Formula; Symmetry; System; observed; Functional; Volume [Å^3/atom]
CsCl-type PdCu; -; P = 8 GPa; PdCu (Pm-3m) at ambient pressure: volume 13.34 Å³/atom (diffraction); LDA; 12.2
PdNiSn4; R-3m; -; -; HSE; 21.3
AgSn2As3; Cc; -; -; GGA-PBEsol; 27.3
YVO4; I4_1/amd; ε_biax = -1.5% in the (001) plane; unstrained YVO4 (I41/amd): volume 13.28 Å³/atom (diffraction); GGA-PBEsol; 12.9
MgZr2Ta; Cmmm; -; -; BEEF-vdW; 21.7
CaAg3B; P-6m2; -; -; GGA-PBEsol; 17.8
Hf2TiCoV4Ge4; Amm2; P = 10 GPa; -; SG4; 14.4
ordered AlP0.8As0.2; I-4m2; -3.6% [100] uniaxial strain; -; r²SCAN; 20.5
Pb2ZnO2I2; C2/m; -; -; r2SCAN+rVV10; 23.9
Co3Si; P6_3/mmc; -2.4% [0001] uniaxial strain; -; HSE; 9.9
ordered Ba0.5Sr0.5Zn2; Immm; -; -; r2SCAN+rVV10; 26.1
ZrMoSi; Pnma; -; -; PET-OMAD-S (machine-learned potential); 16.5
Ge5C; P21; +4.5% uniaxial strain along [010]; -; PET-MAD-S 1.6 (machine-learned potential); 17.5
Zr2Zn3Ge; Pmm2; -; -; HSE12s; 17.2
CoNiAu2Sn8; I4/mmm; -; -; GGA-PBEsol; 22.1
Pb3Sn2Se4Te; R3m; -; -; r²SCAN; 29.6